Simulation summary

compound & symmetry & method & mean atomic volume [Å^3/atom] & experiment \\
\hline
Tl2Pb7 & P-31m & r²SCAN & 31.0 & - \\
LiPd2Tl & I4/mmm & r²SCAN & 16.1 & - \\
Ca3GaSb3 & Pnma & r2SCAN+rVV10 & 29.1 & - \\
TiNbMoCo & F-43m & r²SCAN & 15.0 & - \\
CrRhPt4 & Fddd & r²SCAN & 14.7 & - \\
AgMnPdO4 & Imma & r2SCAN+U & 12.1 & - \\
Ca3Sc2ZrAs6 & C2/m & r²SCAN & 23.3 & - \\
CaScAgAu & F-43m & r²SCAN & 21.4 & - \\
ScZr3N & Pm-3m & r²SCAN & 19.1 & - \\
Ag2ZnInS4 & I-4 & r²SCAN & 22.7 & - \\
La2Ni5B4 & C2/m & r²SCAN & 12.6 & volume = 12.73 Å³/atom (diffraction) \\
C22H4F10N4O2 & P-1 & r2SCAN+rVV10 & 10.5 & volume = 11.19 Å³/atom (205 K, diffraction) \\
PrMoO4Cl & P21/c & r²SCAN & 15.8 & - \\
V4Mn2Fe3 & P-3m1 & r²SCAN & 12.9 & - \\
Y5Ni2Zn & I4/mcm & r²SCAN & 23.7 & - \\
Na2USe4 & Cmmm & r2SCAN+rVV10 & 28.9 & - \\
Ti2NbGa3 & Cmmm & r²SCAN & 15.7 & - \\
Sc2Pd2Sn & R-3m & r²SCAN & 18.3 & - \\
SrAu3Sb2 & P-1 & r2SCAN+rVV10 & 24.1 & - \\
CeV2O6(IO3) & Pbcm & r²SCAN & 14.2 & volume = 14.28 Å³/atom (100 K, diffraction) \\
La3Pt4Ge2Si2 & Immm & r²SCAN & 20.9 & - \\
Mg4RuGa5 & I4mm & r²SCAN & 19.1 & - \\
RbLiUBr5 & C2/c & r2SCAN+U & 37.7 & - \\
Tl3DySc2S6 & C2/m & r²SCAN & 24.2 & - \\